Q: What does PBE give for a (010) film of FeB (about 7 Å thick, with Mn for the outermost Fe)?
A: The near-Fermi-level density of states (DOS, window half-width ≈ 0.2 eV) is 0.656 states/eV per atom, the spin polarisation of the electronic states near the Fermi level is -47.02 % and the maximum site-projected spin moment is 2.428 μ_B.

Q: What does r²SCAN give for the (100) surface of Zr2Ga in I4/mcm (6.6 Å film)?
A: The near-Fermi-level density of states (DOS, window half-width ≈ 0.2 eV) is 1.157 states/eV per atom.

Task: estimate the PBE result for a neutral vacancy on the Ge sublattice (V_Ge) in β-Ge3N4 (periodic cell with 28 atoms).
Answer: total magnetic moment per cell 4 μ_B and maximum site-projected spin moment 0.718 μ_B

Q: What does vdW-DF-C09 give for the (100) surface of NiSi in Pmmn (7.4 Å film)?
A: The workfunction is 4.77 eV.
Measurements on NiSi (Pnma) find a work function of 4.84 eV.

Task: estimate the PBEsol result for the (101) surface of BaMn2P2 in I4/mmm (3.6 Å film).
Answer: near-Fermi-level density of states (DOS, window half-width ≈ 0.2 eV) 0.916 states/eV per atom, spin polarisation of the electronic states near the Fermi level -56.04 % and maximum site-projected spin moment 2.577 μ_B

Q: What does HSE06 give for a freestanding sheet of MoTe4Br in #2 (thickness 1 layer)?
A: The electron affinity is 3.95 eV.

Task: estimate the r²SCAN result for the (010) surface plane of iridarsenite (IrAs2) (12.2 Å thin film).
Answer: average nearest-neighbor distance ⟨d_NN⟩ 2.409 Å, film thickness (nucleus to nucleus) 10.90 Å and minimum interatomic distance 2.306 Å

Task: estimate the WC result for VMn2Al in #225 (remark: doubtful).
Answer: near-Fermi-level density of states (DOS, window half-width ≈ 0.4 eV) 0.838 states/eV per atom, spin polarisation of the electronic states near the Fermi level -59.00 % and maximum site-projected spin moment 1.679 μ_B
In experiments on it, the ordered moment is 1.5 μB (for Mn, give or take 0.3, by neutron diffraction).